Calculated properties

We ran rVV10 on SO2 (P212121) (at 2 GPa) (remark: without LO-TO splitting) and found that its highest zone-center phonon is 1231 cm-1. In the lab, SO2 (Aea2) at ambient pressure shows a highest zone-centre phonon of 1322 cm⁻¹ (infrared absorption).